Calculated properties

| compound | space group | case | theory | remark | mean electron mass [electron masses] | expt. |
|---|---|---|---|---|---|---|
| CdZn3S2Se2 | P3m1 | -3.6% biaxial strain in the (0001) plane, other dimensions held | GLLB-SC | - | 0.15 | - |
| tetragonal Rb$_{3}$Na$_{2}$Br$_{5}$ | I4/mmm | - | r2SCAN | - | 0.39 | - |
| InTaC2 | P63mc | - | PBE | - | 0.53 | - |
| hexagonal SiO$_{2}$ | P6$_{2}$22 | - | AM05 | - | 0.53 | SiO2 (amorphous): electron mass = 0.5 m_e (film, tunnelling effective mass, thermally grown thin oxide, Fowler-Nordheim tunnelling) |
| cubic AlGe$_{2}$TaO$_{6}$ | Fm-3m | - | AM05 | - | 0.28 | - |
| trigonal Al$_{2}$AsSb | P3m1 | - | PBE | doubtful: the gap is so narrow that the bands may be inverted | 0.09 | - |
| rhombohedral MgZn$_{4}$S$_{3}$Se$_{2}$ | R3m | - | rSCAN | - | 0.19 | - |
| InGa5Te6 | - | sheet, -1.2% biaxial strain in its plane | r2SCAN+D3(BJ) | - | 0.39 | - |
| tetragonal TaSbO$_{5}$ | I4mm | - | PBE | - | 0.84 | - |
| alpha-Li$_{3}$AlH$_{6}$ | - | uniaxial strain ∥ [0001]: +3% | MS2 | - | 0.64 | - |
| scheelite-type ZrGeO$_{4}$ | - | - | PBE | - | 0.79 | - |
| orthorhombic LiC | Immm | +1% equibiaxial strain in (010) | PBE | - | 0.63 | - |
| monoclinic Ga$_{3}$PAs$_{2}$ | Cc | +1.5% equibiaxial strain in (010) | r2SCAN | - | 0.07 | - |
| wurtzite InP | P6$_{3}$mc | +4.5% [0001] uniaxial strain, lateral dimensions fixed | PBEsol | doubtful: the gap is so narrow that the bands may be inverted | 0.03 | InP (P63mc): electron mass = 0.078 m_e (nanostructure, along c, magneto-photoluminescence up to 29 T) |
| ZrSSe | - | two-dimensional structure | PBEsol | - | 0.40 | - |
| orthorhombic GeZnO$_{2}$ | Pmma | - | r2SCAN+rVV10 | - | 0.47 | - |
| hexagonal GeSiC$_{2}$ | P-6m2 | +1% [0001] uniaxial strain, lateral dimensions fixed | PBEsol+D3(BJ)-ATM | - | 0.36 | - |
| monoclinic SnPI | Cm | - | PBEsol | - | 0.23 | - |
| α-Si$_{3}$N$_{4}$ | - | uniaxial strain ∥ [1-100]: +0.5% | GFN1-xTB (tight binding) | - | 0.84 | Si3N4 (amorphous): electron mass = 0.5 m_e (film, approximate value) |
| monoclinic YScGa$_{2}$N$_{4}$ | Cm | cell parameters taken from YScAl$_{2}$N$_{4}$ | r2SCAN | - | 0.43 | - |
| Al3PAs2 | Imm2 | -1% uniaxial strain along [010] | PBEsol | doubtful | 0.31 | - |
| K2AgBi | Cmcm | -1.5% uniaxial strain along [100] | GLLB-SC | - | 0.21 | - |
| tetragonal GeSi$_{9}$ | I-4m2 | uniaxial strain ∥ [100]: -0.8% | PBEsol | doubtful | 0.26 | - |
| orthorhombic GaB$_{2}$P$_{3}$ | Cmc2$_{1}$ | -1.2% equibiaxial strain in (100) | PBE | doubtful: the gap is so narrow that the bands may be inverted | 0.40 | - |
| trigonal ScAlN$_{2}$ | P3m1 | - | r2SCAN | doubtful | 0.80 | - |
| monoclinic SnGe$_{3}$S$_{4}$ | Pm | - | rev-vdW-DF2 | doubtful | 0.25 | - |
| tetragonal Sr$_{3}$Hf$_{2}$ZrO$_{9}$ | P4/mmm | +3% equibiaxial strain in (001) | PBEsol | - | 0.53 | - |
| zinc-blende AlAs | F-43m | -2.4% uniaxial strain along [001] | PBE | - | 0.34 | unstrained AlAs (F-43m): electron mass = 0.71 m_e (low temperature) |
| orthorhombic InGa$_{2}$Al$_{2}$As$_{5}$ | Imm2 | - | LDA | doubtful: the gap is so narrow that the bands may be inverted | 0.02 | - |
| orthorhombic Sn$_{2}$GeSiO$_{8}$ | Cmm2 | +2% biaxial strain parallel to (001), zero out-of-plane strain | PBE | - | 0.20 | - |
| trigonal AlB$_{3}$N$_{4}$ | P3m1 | - | r2SCAN+D4 | - | 0.72 | - |
| tetragonal Cd$_{5}$SSe$_{4}$ | I-4m2 | - | PBEsol | - | 0.06 | - |